Calculated properties

* tetragonal ordered AuGa$_{0.25}$Al$_{0.75}$ (space group P4/mmm, tetragonal): MACE-MPA-0 (machine-learned potential) cell volume per atom 17.0 Å³ per atom
* rhombohedral tantalum monoxide (TaO) (space group R-3m, rhombohedral): r2SCAN+SOC density of states N(E) averaged over approximately E$_F$ ± 0.2 eV 0.403 states/eV per atom, avg. Fermi velocity v$_F$ 7.875 10⁵ m/s
* monoclinic HfZr$_2$WN$_4$ (space group P2/m, monoclinic): PET-OMat-S (machine-learned potential) Hill-averaged shear modulus G$_H$ 106.2 GPa, Young's modulus (Voigt–Reuss–Hill average) 282.1 GPa, ν$_H$ 0.328, polycrystalline longitudinal sound velocity 6.176 km/s, v$_t$ (polycrystal) 3.127 km/s, Debye temperature from elastic constants 462.6 K
* tetragonal RbAgSi$_2$ (space group P4/mmm, tetragonal): r2SCAN formation energy per atom 0.51 eV/atom
* orthorhombic nickel monosilicide (NiSi) (space group Pmmn, orthorhombic): BEEF-vdW wavenumber of the lowest-lying optical phonon at the Brillouin zone centre (negative if imaginary) 174.9 cm⁻¹
* MgWO4 (space group I41/a): r2SCAN (remark: doubtful) orientationally averaged effective hole mass (harmonic average) 1.850 m_0
* tetragonal Mo$_2$Si (space group I4/mcm, tetragonal), +5.4% shear strain between [100] and [001]: PET-OMAD-S (machine-learned potential) (remark: without LO-TO splitting) highest phonon wavenumber at q = 0 (without LO–TO splitting) 483 cm⁻¹
* orthorhombic V$_3$C$_2$N (space group Immm, orthorhombic), +0.5% biaxial strain in the (001) plane: PBEsol+DMFT calculated E$_g$ 0.00 eV
* H$_4$NBr phase III, +1.5% uniaxial strain along [100]: LDA cell volume per atom 10.1 Å³ per atom [observed: unstrained H4NBr (P4/nmm): volume = 11.70 Å³/atom (diffraction)]
* tetragonal ordered Hg$_{0.8}$Cd$_{0.2}$S (space group I-4m2, tetragonal): HSE06 calculated direct band gap 0.680 eV
* tetragonal HfRu$_2$Si$_2$ (space group I4/mmm, tetragonal): r2SCAN density of states N(E) averaged over approximately E$_F$ ± 0.2 eV 0.303 states/eV per atom
* orthorhombic ordered PbSe$_{0.25}$Te$_{0.75}$ (space group Cmmm, orthorhombic): r2SCAN wavenumber of the lowest-lying optical phonon at the Brillouin zone centre (negative if imaginary) -29.20 cm⁻¹
* FeCo4Mn (space group P6/mmm), -2.4% uniaxial strain along [0001]: PBEsol+SOC (remark: doubtful) density of states N(E) averaged over approximately E$_F$ ± 0.2 eV 1.565 states/eV per atom, largest atomic spin magnetic moment 2.089 Bohr magnetons, largest orbital moment magnitude on any atom 0.045 Bohr magnetons
* NbRu2Cu (space group P4/mmm): HSE06 elastic constant C$_{13}$ 235.8 GPa, elastic constant C$_{33}$ 325.0 GPa, elastic constant C$_{44}$ 169.6 GPa, ν$_H$ 0.312, polycrystalline longitudinal sound velocity 6.138 km/s, v$_t$ (polycrystal) 3.206 km/s
* monoclinic SnHfSi$_2$O$_8$ (space group P2/m, monoclinic): PBEsol (remark: without LO-TO splitting) highest phonon wavenumber at q = 0 (without LO–TO splitting) 895 cm⁻¹
* tetragonal BaMgZnGa$_2$ (space group I-4m2, tetragonal), +2% uniaxial strain along [110], other dimensions held: r2SCAN (remark: without LO-TO splitting) highest phonon wavenumber at q = 0 (without LO–TO splitting) 223 cm⁻¹
* orthorhombic CuSiSO$_2$ (space group Pmc2$_1$, orthorhombic), at 1 GPa: r2SCAN+D3(BJ) (remark: doubtful: two programs disagree under rVV10) cell parameter along the b axis 5.947 Å, unit cell dimension c 7.910 Å
* Cu2MnZrS4 (space group Fmm2): SevenNet-0 (machine-learned potential) formation energy per atom -0.70 eV/atom
* monoclinic ordered Sn$_{0.5}$Ge$_{0.25}$Si$_{0.25}$O$_2$ (space group C2/m, monoclinic): BEEF-vdW formation energy per atom -1.80 eV/atom
* monoclinic NaLi$_5$O$_6$ (space group Cm, monoclinic): PBEsol compression modulus 59 GPa
* rhombohedral NaScAg$_2$Cl$_6$ (space group R3, rhombohedral), -0.75% biaxial strain in the (0001) plane: PBEsol calculated E$_g$ 2.47 eV
* alpha-SrSiO3 (space group C2/c), +3.6% biaxial strain in the (001) plane, other dimensions held: r2SCAN wavenumber of the lowest-lying optical phonon at the Brillouin zone centre (negative if imaginary) 77.59 cm⁻¹, mean electronic dielectric constant ε$_∞$ 2.569, n$_∞$ (orientational average) 1.603 [observed: unstrained SrSiO3 (C2/c): refractive index = 1.637 (at 589 nm, along c)]
* tetragonal WMoSn (space group I4/mmm, tetragonal): PBEsol cell volume per atom 18.4 Å³ per atom
* trigonal ZnIr$_2$Sn$_2$ (space group P-3m1, trigonal), on the lattice of MgIr2Sn2: r2SCAN (remark: without LO-TO splitting) highest phonon wavenumber at q = 0 (without LO–TO splitting) 195 cm⁻¹
* rhombohedral Cd$_3$Hg$_2$Zn$_2$Se$_7$ (space group R3m, rhombohedral): r2SCAN calculated density 6.191 g cm⁻³, ⟨d$_{NN}$⟩ 2.578 Å, a-axis length 4.244 Å, unit cell dimension c 73.37 Å, average of the 4 shortest interatomic distances from the Se site 2.608 Å
* orthorhombic ZrVNiSi$_3$ (space group Amm2, orthorhombic): PBEsol calculated E$_g$ 0.00 eV
* Ti2NSb (space group R3m): vdW-DF3-opt1 cell volume per atom 14.3 Å³ per atom
* trigonal ordered Ga$_{0.5}$Al$_{0.5}$As$_{0.5}$Sb$_{0.5}$ (space group P3m1, trigonal): HISS calculated direct band gap 0.633 eV
* tetragonal Ta$_2$W$_2$Mo (space group I4mm, tetragonal), +2% uniaxial strain along [100]: r2SCAN density of states N(E) averaged over approximately E$_F$ ± 0.2 eV 0.497 states/eV per atom, strain energy per atom 6.654 meV/atom, σ (uniaxial, tension positive) 6.371 GPa
* hexagonal Zr$_4$GaGeC$_2$ (space group P-6m2, hexagonal), on the lattice of Zr4GaSnC2: HSE03 calculated E$_g$ 0.00 eV
* MgZrF6 (space group Fm-3m): r2SCAN mean electronic dielectric constant ε$_∞$ 1.956, n$_∞$ (orientational average) 1.399, birefringence Δn (n$_e$ − n$_o$) 0.000
* CsAuSe (space group Cmcm): vdW-DF-C09 cell volume per atom 32.2 Å³ per atom [observed: volume = 35.34 Å³/atom (diffraction)]